Simulation summary

compound & space group & system & theory & remark & result & expt. \\
\hline
KTeOF$_{3}$ & P2$_{1}$ & neutral missing fluorine atom (site 1 of 3), 24-atom supercell, elemental reference states & HSE06 hybrid DFT & - & defect formation energy 4.33 eV & - \\
Ti3TaRu4 & P4/mmm & neutral Ta-on-Ti antisite (8-fold site), 32-atom cell & r2SCAN meta-GGA & - & density of states within about 0.4 eV of the Fermi level 0.668 states/eV per atom & - \\
Ga$_{2}$Al$_{2}$As$_{3}$Sb & Cmm2 & silicon at the arsenic position (site 1 of 2), 1-in-12 replacement & PET-OMAD-S (machine-learned potential) & - & substitution energy 1.29 eV & - \\
TaSn$_{2}$SSe$_{5}$ & P3m1 & neutral sulfur-on-selenium antisite (site 5 of 5), 36-atom supercell, elemental reference states & HSE06+D3(BJ) & doubtful: it includes the strain energy of another functional's geometry & defect formation energy -0.32 eV & - \\
Mg$_{5}$Sc$_{3}$ & I4/mmm & - & DFT-LDA & - & density of states within about 0.2 eV of the Fermi level 0.941 states/eV per atom & - \\
SrCuBiS$_{3}$ & P2$_{1}$/m & (010) surface plane, 7.9 Å thin film & PBEsol+D3(BJ) & - & calculated band gap 1.23 eV & - \\
Mg$_{2}$Ga & P6$_{3}$/mmc & (0001) surface plane, 7.2 Å thin film & WC & doubtful & density of states within about 0.2 eV of the Fermi level 0.510 states/eV per atom & - \\
chalcopyrite CuGaSe2 & I-42d & (110) surface, 5.9 Å film & GGA-PBEsol & - & surface energy 0.40 J/m2 & - \\
Ga$_{2}$Al$_{2}$P$_{3}$As & P3m1 & (11$\bar{2}$0) surface plane, 3.9 Å thin film & r2SCAN meta-GGA & - & surface energy 0.68 J/m2 & - \\
PdNi$_{6}$ & I4/mmm & - & GGA-PBEsol & - & density of states within about 0.4 eV of the Fermi level 1.505 states/eV per atom; spin polarisation near the Fermi level -63.61 %; largest spin moment on one atom 0.689 μB & - \\
MgCu$_{4}$P$_{2}$ & P4$_{2}$/mnm & - & GGA-PBEsol & - & density of states within about 0.4 eV of the Fermi level 0.172 states/eV per atom; shear modulus (Hill average) 48.68 GPa; Young's modulus (Hill average) 129.2 GPa; elastic constant C11 195.7 GPa; elastic constant C12 78.39 GPa; elastic constant C13 96.15 GPa & - \\
Ta$_{2}$V$_{3}$Ni & R$\bar{3}$m & molybdenum at the tantalum position, 1-in-8 replacement & PET-OMat-S (machine-learned potential) & - & substitution energy 0.43 eV & - \\
Ba2LaAcO4I2 & Amm2 & - & MACE-MPA-0 (machine-learned potential) & - & volume 27.3 Å³/atom & - \\
BiGaTeO$_{6}$ & P312 & (11$\bar{2}$0) surface plane, 7.8 Å thin film & TM & - & calculated smallest direct gap 2.385 eV & bulk BiGaTeO6 (P312): band gap 3.49 eV (298 K, UV-vis diffuse reflectance) \\
Au$_{6}$Ag$_{2}$Ge & Cmmm & (010) surface plane, 21.1 Å thin film & EV93 & - & work function 4.19 eV & - \\
Au & Im-3m & Fe substituting for Au, 1 in 32 & PET-OMat-S (machine-learned potential) & - & substitution energy 0.73 eV & - \\
TiV & P4/nmm & (001) surface plane, 19.3 Å thin film & r2SCAN meta-GGA & - & density of states within about 0.2 eV of the Fermi level 1.536 states/eV per atom & - \\
Sr2Ti3O8 & C2/m & In substituting for Ti (site 2 of 2), 1 in 6 & r²SCAN-L & doubtful: it includes the strain energy of another functional's geometry & substitution energy 6.80 eV & - \\
ordered Cd$_{0.5}$Hg$_{0.5}$Se & Cm & (010) surface plane, 4.3 Å thin film & r2SCAN meta-GGA & - & electron affinity 3.98 eV & - \\
CoAuSn$_{6}$ & R$\bar{3}$ & (11$\bar{2}$0) surface plane, 12.6 Å thin film & HSE06 hybrid DFT & - & calculated band gap 0.00 eV & - \\
BaCaAg2Zn2 & P-3m1 & - & HSE06 hybrid DFT & - & calculated band gap 0.00 eV & - \\
Y$_{4}$InS$_{2}$ & P2$_{1}$/m & - & r2SCAN meta-GGA & - & lattice constant a 3.956 Å; lattice constant b 13.53 Å; lattice constant c 6.869 Å & - \\
LaAgW$_{2}$O$_{8}$ & I$\bar{4}$ & - & PET-OMat-S (machine-learned potential) & - & shear modulus (Hill average) 15.96 GPa; Young's modulus (Hill average) 44.47 GPa; elastic constant C11 107.4 GPa; elastic constant C12 62.64 GPa; elastic constant C13 47.83 GPa; elastic constant C33 96.32 GPa & - \\
Hf$_{2}$ZrTiN$_{2}$ & Amm2 & - & MACE-MPA-0 (machine-learned potential) & - & lowest optical phonon at the zone centre (negative if imaginary) 44.13 cm⁻¹ & - \\
Mn4GeS8 & F-43m & (001) surface, 4.6 Å film & r²SCAN+rVV10 & - & density of states within about 0.2 eV of the Fermi level 0.332 states/eV per atom; spin polarisation near the Fermi level 86.74 %; largest spin moment on one atom 3.854 μB & - \\
TaIr$_{2}$Ga & I4/mmm & - & GGA-PBEsol & - & elastic constant C13 212.7 GPa; elastic constant C33 455.8 GPa; elastic constant C44 81.60 GPa; Poisson's ratio (Hill average) 0.357; longitudinal speed of sound in a polycrystal 4.743 km/s; transverse speed of sound in a polycrystal 2.235 km/s & - \\
BeCd$_{4}$Te$_{5}$ & Cm & antimony at the tellurium position (next to 1 Be), 1-in-15 replacement & r2SCAN meta-GGA & - & calculated widest gap near the Fermi level 1.257 eV; calculated gap between filled and empty levels 0.000 eV & - \\
In$_{3}$GaPAs$_{3}$ & P3m1 & (11$\bar{2}$0) surface plane, 4.2 Å thin film & GGA-PBEsol & - & calculated band gap 1.77 eV & - \\
Hf$_{3}$Sb & I$\bar{4}$ & (100) surface plane, 11.1 Å thin film & GGA-PBEsol & - & work function 3.67 eV & - \\
Au$_{5}$Sn$_{2}$Sb$_{2}$ & C2/m & - & GGA-PBEsol & - & calculated band gap 0.00 eV & - \\
Ti$_{2}$Ir$_{13}$Rh & P4$_{2}$/mcm & intermediate defect pair & optB88-vdW & - & density of states within about 0.4 eV of the Fermi level 0.769 states/eV per atom & - \\
NaH$_{2}$I & P2$_{1}$/m & - & SCAN+rVV10 & - & calculated widest gap near the Fermi level 5.206 eV; calculated gap between filled and empty levels 5.206 eV & - \\